| crystal | symmetry | case | experiment | theory | result |
|---|---|---|---|---|---|
| Ga3NO3 | R-3m | on the lattice of Al3NO3 | - | HISS | calculated band gap 5.3 eV |
| AlYO3 | R-3 | - | AlYO3 (Pnma): size of the birefringence = 0.017 (single crystal, at 589 nm); AlYO3 (orthorhombic distorted perovskite (Pbnm), Pnma): electronic permittivity = 3.677 (single crystal, along a, 300 K, spectroscopic ellipsometry); AlYO3 (orthorhombic, Pnma): refractive index = 1.938 (single crystal, at 589 nm, birefringent) | DFT (PBEsol) | lowest optical phonon frequency at Γ (imaginary shown as negative) 177.7 cm⁻¹; average high-frequency dielectric constant 4.005; direction-averaged n(0) 2.001; birefringence (ne − no) -0.041 |
| stannite-type CuMn2InSe4 | - | - | - | AM05 | largest single-site spin moment (m_max) 4.134 μB |
| Tl2PbGeBr6 | R3 | - | - | BLYP | average volume per atom 42 Å³ per atom |